DFT results

With DFT (PBEsol), we obtain for Al4AsP3Si4 [No. 8] a computed band gap of 0.92 eV.
With BEEF-vdW, we obtain for Zr3HfAl8 [P3m1] a computed band gap of 0.00 eV.
Calculations on Ca2SiAl [Cmcm] with HSE12s yield a computed band gap of 0.00 eV.
Calculations on Sr2ThAg2S5 [C2/m] with HISS+SOC yield a computed band gap of 2.33 eV.
With rev-vdW-DF2, we obtain for AlCuN2Ti4 [No. 187] a computed band gap of 0.00 eV.
With PBEsol+DMFT, we obtain for MnIr2Ga [Fm-3m] a computed band gap of 0.00 eV.
With DFT-LDA, we obtain for BN [No. 216] a computed band gap of 4.36 eV. In experiments on it, the band gap is 6.4 eV (cubic).
Calculations on Li3PO4 [P-43m] with B1WC yield a computed band gap of 7.00 eV. In the lab, Li3PO4 (Pnma) shows an optical gap of 8.16 eV (single crystal, 293 K, optical absorption edge at K = 100 cm-1).
With HSE06 hybrid DFT, we obtain for BeCd3SeTe3 [No. 160] a computed band gap of 1.34 eV.
Calculations on Al4S4SeTe [No. 8] with HSEsol yield a computed band gap of 1.57 eV.
With mBEEF, we obtain for CaLaRu2Sn2 [No. 99] (+4.5% biaxial strain in the (001) plane, other dimensions held) a computed band gap of 0.00 eV.
With HSE06 hybrid DFT, we obtain for W4TiC5 [Amm2] a computed band gap of 0.00 eV.